MACE-MPA-0 (machine-learned potential) gives Co<sub>3</sub>Ag<sub>3</sub>Sn<sub>2</sub> [R3m, rhombohedral] a lowest optical phonon at the zone centre (negative if imaginary) of 58.27 cm⁻¹.
DFT-LDA gives MnCoNi6 [P4/mmm] (remark: doubtful: it includes the strain energy of another functional's geometry) an energy of formation of 0.00 eV/atom.
PBE+D3(BJ) gives TiW<sub>2</sub>NbS<sub>8</sub> [P3m1, trigonal] ((0001) in-plane biaxial strain of +2%) a volume of 18.5 Å³/atom.
r2SCAN meta-GGA predicts that MgGePAs [R3m, rhombohedral] (remark: doubtful) has a mean Fermi velocity of 3.066 10⁵ m/s.
GFN1-xTB (tight binding) gives B2 NiSi a volume of 13.0 Å³/atom. Experiment gives NiSi (Pnma) a volume of 12.15 Å³/atom (diffraction).
rSCAN gives HgBa<sub>2</sub>CdO<sub>4</sub> [P4/mmm, tetragonal] (remark: doubtful: it includes the strain energy of another functional's geometry) an energy of formation of -1.78 eV/atom.
DFT (PBEsol) gives Si<sub>3</sub>P<sub>4</sub> [P31c, trigonal] an energy of formation of -0.02 eV/atom.
PET-OMat-S (machine-learned potential) gives CaRuO2Se [P4/mmm] (at 10 GPa) a volume of 15.0 Å³/atom.
DFT (PBE) predicts that Ag2CuSn [P21/m] (-1.2% biaxial strain in the (001) plane) has a longest distance from Sn to its first shell of neighbours of 3.385 Å and a strain normal to the (001) plane of 2.051 %.
DFT (PBEsol) predicts that Ti<sub>2</sub>CoCu [Pm, monoclinic] has a density of 6.849 g/cm³, a mean distance to the nearest neighbour of 2.529 Å, a lattice constant a of 2.786 Å, a lattice constant b of 4.223 Å, a lattice constant c of 4.496 Å and a β of the conventional cell of 90.25 °.
SevenNet-0 (machine-learned potential) gives HfVN2 [P4/mmm] a bulk modulus of 287 GPa.
DFT (PBEsol) predicts that CuPt-ordered GaAs<sub>0.5</sub>Sb<sub>0.5</sub> (uniaxially strained by -0.5% along [0001]) has a density of states within about 0.2 eV of the Fermi level of 0.027 states/eV per atom, an energy relative to the unstrained cell of 0.254 meV/atom and a uniaxial stress, positive in tension of -0.547 GPa.
DFT (PBE) gives MgLa2O4 [I4/mmm] (-0.8% biaxial strain in the (001) plane) a volume of 13.7 Å³/atom.
r2SCAN meta-GGA predicts that ordered Si<sub>0.0625</sub>Ge<sub>0.9375</sub> [P3m1, trigonal] has an energy of formation of 0.02 eV/atom.
DFT (PBE) gives HfFe<sub>6</sub>Ge<sub>6</sub> [P6/mmm, hexagonal] a density of states within about 0.4 eV of the Fermi level of 0.844 states/eV per atom, a spin polarisation near the Fermi level of -21.13 % and a largest spin moment on one atom of 1.890 μB. When it is measured, the ordered moment is 1.9 μB (for Fe, at a low temperature, by neutron diffraction, on a powder).
DFT (PBEsol) gives PbNb<sub>2</sub>O<sub>6</sub> [R3, rhombohedral] ((0001) in-plane biaxial strain of -1%) a calculated band gap of 2.72 eV.
r2SCAN meta-GGA predicts that HfO<sub>2</sub> [P3<sub>1</sub>21, trigonal] has an energy relative to the rutile structure of 377.8 meV/atom.
rigid-ion Morse (force field) predicts that Ba2ZrTiO6 [P4mm] (started as Cm) (remark: doubtful) has a volume of 13.8 Å³/atom.
PET-OMat-S (machine-learned potential) predicts that ZnCd<sub>2</sub>Hg<sub>3</sub>S<sub>3</sub>Te<sub>3</sub> [Cm, monoclinic] has a volume of 30.4 Å³/atom.
DFT (PBE) gives AuAgZn<sub>6</sub> [R-3m, rhombohedral] (pressurized to 7.5 GPa) a lattice constant a of 4.344 Å, a lattice constant c of 21.35 Å, a density of 9.954 g/cm³, a mean distance to the nearest neighbour of 2.649 Å, a shortest distance from Zn to its first shell of neighbours of 2.638 Å and a longest distance from Zn to its first shell of neighbours of 3.097 Å.
HSE06@PBE predicts that ordered W<sub>0.5</sub>Mo<sub>0.5</sub>Te<sub>2</sub> [P-6m2, hexagonal] ((0001) in-plane biaxial strain of -2.4%) has a calculated band gap of 1.01 eV.
MACE-MPA-0 (machine-learned potential) predicts that PtPd<sub>3</sub>SiGe<sub>3</sub> [Pm, monoclinic] (remark: without LO-TO splitting) has a top optical phonon of 309 cm-1.
PET-OMat-S (machine-learned potential) predicts that Hf<sub>5</sub>ZrCN<sub>5</sub> [Cm, monoclinic] (uniaxially strained by -0.8% along [001]) has a volume of 11.9 Å³/atom.
r2SCAN meta-GGA gives CoNi<sub>3</sub>Si<sub>8</sub> [Imma, orthorhombic] an energy of formation of -0.40 eV/atom.